[PBEsol0+SOC] ordered ZnS0.5Te0.5 in P3m1: volume = 23.4 Å³ per atom
[r²SCAN] LaCuO2 in C2/m: volume = 18.1 Å³ per atom; vs experiment: LaCuO2 (R-3m): volume 18.10 Å³/atom (diffraction)